Computed values

formula, space group, case, functional, remark, result, expt.
Cs2SeF2Cl4, I4/mmm, +2.25% axial strain in the [110] direction, r2SCAN, -, static k value 7, -
WTi5C4Si2, P3m1, -, SevenNet-l3i5 (machine-learned potential), -, "elastic stiffness constant C44 107.6 GPa; ν_VRH 0.296; speed of sound (longitudinal, polycrystalline) 7.461 km s⁻¹; isotropic aggregate V_S 4.016 km s⁻¹; θ_D^el 581.4 K", -
In2PAs, R3m, "under biaxial strain of +3% in the (0001) plane, other dimensions fixed", r2SCAN, -, mean nearest-neighbour (NN) spacing 2.627 Å; d_min(In–first shell) 2.587 Å; first-shell In bond distance (max.) 2.677 Å, -
ScZrSnC, P-6m2, -, LDA, -, electronic density of states near the Fermi level (within about 0.2 eV) 0.335 states/eV per atom, -
LaZnAsN, R3m, -, HSE06, -, E_form -0.8 eV/atom, -
Li2InGaSe2Te2, C2, -, r2SCAN, -, minimum optical phonon frequency ω_min at the Γ point (imaginary modes negative) 57.49 cm^-1, -
Sn2Ge3S2Se3, R3m, -2.25% axial strain in the [0001] direction, MACE-MPA-0 (machine-learned potential), -, strain-induced change in total energy 0.364 meV atom⁻¹; uniaxial stress σ (positive in tension) -0.194 GPa, -
Ti4N3, Cmmm, -1.5% axial strain in the [010] direction, r2SCAN, without LO-TO splitting, ω_max(Γ) 635 cm^-1, -
NbZrGe2As2, P4mm, in the unit cell of HfZrGe2As2, PBEsol, -, mean nearest-neighbour (NN) spacing 2.710 Å; mean Nb-site bond distance (CN = 9) 2.779 Å, -
CuAg4In3, P-6m2, on the lattice of AuAg4In3, r2SCAN, doubtful, electronic density of states near the Fermi level (within about 0.2 eV) 0.376 states/eV per atom, -
tantalum digermanide, I4/mmm, -, r2SCAN, -, electrical resistivity at 300 K 10 μΩ-cm, TaGe2 (P6222): resistivity 70.5 μΩ cm (298 K)
MnCoP4, P2/m, -, r2SCAN, without LO-TO splitting, ω_max(Γ) 478 cm^-1, -
BaAg2Ga3, P6/mmm, on the lattice of BaAg2Sn3, optB88-vdW, -, electronic density of states near the Fermi level (within about 0.2 eV) 0.573 states/eV per atom, -
Co7Al, Fm-3m, -, PBEsol+SOC, -, total magnetic moment per atom 1.3 μB/atom, -
LiNaGeF6, P312, -, PET-MAD-S 1.6 (machine-learned potential), -, average volume per atom 12 Å3/atom, -
γ-InSe, R3m, at 2 GPa, LDA, -, theoretical E_gap 0.2 eV, "InSe (γ, R3m) at ambient pressure: band gap 1.25 eV (single crystal, 298 K, PL peak energy, exfoliated multilayer flake about 20 nm thick, photoluminescence)"
HgZn3STe3, Amm2, -, PBEsol, without LO-TO splitting, ω_max(Γ) 277 cm^-1, -
Sr2PtZn, Amm2, -, r2SCAN, -, electrical resistivity at 300 K 21 μΩ-cm, -
NbPt2Al, P4/mmm, -, PBEsol, -, E_form -0.8 eV/atom, -
SrZnWO5, C2/c, -, r2SCAN, doubtful, effective mass of electrons 1.23 mₑ, -
In2Al2P3N, Pmm2, -, GFN1-xTB (tight binding), -, average volume per atom 21 Å3/atom, -
2H-WS2, P63/mmc, +3.38% shear strain between [11-20] and [0001], rVV10, -, theoretical E_gap 0.9 eV, "WS2 (layered van der Waals crystal, P63/mmc): band gap 1.4 eV (300 K, ionic liquid-gated ambipolar transistor transfer curves)"
MgCd4Se5, I-4, -, HSE06, doubtful: it includes the strain energy of another functional's geometry, E_form -0.9 eV/atom, -
In2TaNbO8, P2, -, MACE-MPA-0 (machine-learned potential), -, bulk modulus 160 GPa, -